First-principles data

| formula | space group | measured | functional | volume [Å³ per atom] |
|---|---|---|---|---|
| monoclinic C₁₀H₄N₂S₂ | P2₁/c | volume = 12.86 Å³/atom (293 K, diffraction) | PET-OMat-S+D3(BJ) (machine-learned potential) | 12.1 |